NiRuW2 (Pmm2), -1% uniaxial deformation along [001]
functional: PBEsol
mean atomic volume: 13.7 A^3/atom

CdHg4Se3Te2 (Imm2)
functional: PET-OMat-S (machine-learned potential)
mean atomic volume: 33.1 A^3/atom

S4TeZn5 (P3m1)
functional: HSE06
mean atomic volume: 21.7 A^3/atom

Ba2HfS4 (I4/mmm)
functional: r2SCAN
mean atomic volume: 27.5 A^3/atom

CoMn (Pm-3m), +2.4% biaxial strain parallel to (110)
functional: MACE-MPA-0 (machine-learned potential)
mean atomic volume: 12.3 A^3/atom

O2P2S3Sr2 (C2/m)
functional: r2SCAN+rVV10
mean atomic volume: 19.2 A^3/atom

Ta4WTi (P4/mmm)
functional: r2SCAN
mean atomic volume: 17.4 A^3/atom

RhAl3S6 (R-3)
functional: r2SCAN
mean atomic volume: 17.5 A^3/atom

MnTa5 (P4/mmm)
functional: SevenNet-l3i5 (machine-learned potential)
mean atomic volume: 17.1 A^3/atom

BaCuRh2 (R-3m)
functional: HSE06
mean atomic volume: 22.6 A^3/atom

Sc6SbAs3Se2 (C2)
functional: vdW-DF2
mean atomic volume: 23.0 A^3/atom

BeCdSeTe (Pmm2), +1% biaxial strain parallel to (100)
functional: HSE06
mean atomic volume: 25.6 A^3/atom

Hf2S3Se (Pm)
functional: r2SCAN+D3(BJ)-ATM
mean atomic volume: 23.4 A^3/atom

Al2InNP2 (P3m1)
functional: PBEsol
mean atomic volume: 18.6 A^3/atom

RhYZn (Cmcm)
functional: PBEsol
mean atomic volume: 18.3 A^3/atom

AsBa2Rb2Sb (P4mm)
functional: HSE06
mean atomic volume: 47.9 A^3/atom

B2SeSnV4 (P-6m2)
functional: PET-MAD-S 1.6 (machine-learned potential)
mean atomic volume: 13.3 A^3/atom

Cd2K2Li2SSe3 (C2)
functional: PET-MAD-S 1.6 (machine-learned potential)
mean atomic volume: 25.3 A^3/atom

B2CoMn3 (Fmm2)
functional: MACE-MPA-0 (machine-learned potential)
mean atomic volume: 8.6 A^3/atom

CsH5K2Na2 (C2/m)
functional: SevenNet-l3i5 (machine-learned potential)
mean atomic volume: 22.5 A^3/atom

CrAlCl6 (R-3)
functional: r2SCAN
mean atomic volume: 20.5 A^3/atom

C3Mg2 (C2/m), +3.6% uniaxial deformation along [001]
functional: HSE06
mean atomic volume: 10.9 A^3/atom

Cu2GaZr (Fm-3m), -1.5% uniaxial deformation along [111]
functional: HISS+SOC
mean atomic volume: 14.7 A^3/atom

Al2Y (P6/mmm), +1% biaxial strain parallel to (0001)
functional: HSE06
mean atomic volume: 21.2 A^3/atom

Si2V (Cmcm)
functional: PET-OMAD-S (machine-learned potential)
remark: doubtful: it relaxed to a cell whose proportions differ from the given one's by over 8%
mean atomic volume: 12.7 A^3/atom
experiment: Si2V (P6422): volume = 12.82 Å³/atom (diffraction)

Al2CO (R-3m), +1% biaxial strain parallel to (11-20)
functional: PBEsol
mean atomic volume: 10.1 A^3/atom

GeSi (Fmmm), -1% biaxial strain parallel to (001)
functional: GFN1-xTB (tight binding)
mean atomic volume: 23.9 A^3/atom

Ag5Pt (P-6m2)
functional: rVV10
mean atomic volume: 17.7 A^3/atom

F4N2Ta (P-1)
functional: rVV10
remark: doubtful: the cell's symmetry or starting geometry may have kept it from a lower structure
mean atomic volume: 16.8 A^3/atom

As4Cd2GeSi (I-4), 3 GPa
functional: HSE06
mean atomic volume: 23.6 A^3/atom

CuMoRu5W (Amm2)
functional: PBEsol
mean atomic volume: 13.6 A^3/atom

ST12 Ge, -1.5% biaxial strain parallel to (001)
functional: LAK
mean atomic volume: 22.0 A^3/atom
experiment: unstrained Ge (P43212): volume = 20.45 Å³/atom (diffraction)